{"compound": "MnO2Se2Sr2Zn", "space_group": "Cm", "system": "on the lattice of Sr2MnZnO2S2", "method": "r2SCANh", "magnetic moment [μB/atom]": 0.00}
{"compound": "YAu2Mg2", "space_group": "I4/mmm", "system": "on the lattice of YAu2Al2", "method": "r²SCAN", "phonon-limited in-plane resistivity ρab at 300 K [micro-ohm cm]": 16.71, "phonon-limited electrical resistivity ρc at 300 K [micro-ohm cm]": 18.53, "EPC constant λ": 0.564, "electron mean free path (EMFP) at 300 K [nm]": 6.001}
{"compound": "ordered Y3MgAl0.5In1.5", "space_group": "I4mm", "system": "on the lattice of Y6Zn2AlIn3", "method": "r2SCAN-L", "computed band gap [eV]": 0.00}
{"compound": "Ta2Ag", "space_group": "I4/mmm", "method": "BEEF-vdW", "formation energy [eV atom⁻¹]": 0.21}
{"compound": "Ag5Sn", "space_group": "R32", "method": "PET-MAD-S 1.6 (machine-learned potential)", "wavenumber of the lowest-lying optical phonon at the Brillouin zone centre (negative if imaginary) [cm-1]": 62.88}
{"compound": "Heusler AlNi2Ta", "method": "EAM (force field)", "remark": "without LO-TO splitting", "highest Γ-point phonon frequency [cm-1]": 274}
{"compound": "Lu3OY", "space_group": "Pm-3m", "system": "at 0.5 GPa", "method": "optB88-vdW", "remark": "without LO-TO splitting", "highest Γ-point phonon frequency [cm-1]": 238}
{"compound": "hexagonal close-packed Re", "method": "r²SCAN", "elastic constant C33 [GPa]": 702.5, "elastic constant C44 [GPa]": 165.6, "Hill-averaged Poisson ratio": 0.303, "vL (polycrystal) [km s⁻¹]": 5.501, "transverse acoustic velocity vT in polycrystalline form [km s⁻¹]": 2.925, "Debye temperature from elastic wave velocities [K]": 397.1, "experimental value": "C33 = 683.5 GPa (hexagonal, single crystal, 298 K), C44 = 162.5 GPa (single crystal, 298 K), Poisson's ratio = 0.293, longitudinal speed of sound = 5360 m/s (hcp, 293 K), transverse speed of sound = 2.89 km/s (polycrystal), Debye temperature = 430 K (calorimetric, low-temperature limit)"}